DFT results

Au1 Hf1 Mn1 Ti1 (space group P4mm, No. 99), constrained to the HfTiMnNi lattice by HSE06 => density of electronic states g(E) within roughly 0.2 eV on either side of the Fermi level 0.538 states/eV per atom, average band velocity magnitude at EF 4.285 10⁵ m/s
Co1 Ga2 (space group P4/mmm, No. 123) by MACE-MPA-0 (machine-learned potential) => GH 64.34 GPa, Young's modulus (Voigt–Reuss–Hill average) 164.7 GPa, c11 251.2 GPa, c12 41.89 GPa, c13 67.46 GPa, c33 271.6 GPa
Hf2Sn (space group Cmmm) by HISS+SOC => density of electronic states g(E) within roughly 0.2 eV on either side of the Fermi level 0.509 states/eV per atom
Cu3PSe4 (space group P-43m) by SevenNet-l3i5 (machine-learned potential) => wavenumber of the lowest-lying optical phonon at the Brillouin zone centre (negative if imaginary) 38.41 cm^-1
Au1 Li1 O2 Te2 Y2 (space group P4̄m2, No. 115), constrained to the LiLa₂AuO₂Te₂ lattice by r²SCAN => computed Eg 1.19 eV
HgCdSTe (space group R3m) by PET-MAD-S 1.6 (machine-learned potential) => c44 11.79 GPa, Hill-averaged Poisson ratio 0.351, isotropic aggregate VP 3.115 km s⁻¹, S-wave velocity of the polycrystalline material 1.494 km s⁻¹, Debye temperature from elastic constants 160.1 K
Al1 Ga1 In2 P4 (space group Pm, No. 6) by HSE06 => unit cell dimension a 6.959 angstrom, unit-cell parameter b 4.018 angstrom, unit-cell parameter c 6.978 angstrom, calculated density 4.063 g/cc, average distance from each atom to its closest neighbor 2.412 angstrom, β (conventional cell) 109.4 degrees
trigonal Se, ε_[11̄00] = -0.75%, uniaxial by rVV10 (remark: doubtful: it relaxed to a cell whose proportions differ from the given one's by over 8%) => cell volume per atom 26.7 Å³/atom [observed: unstrained Se (P3121): volume = 27.26 Å³/atom (diffraction)]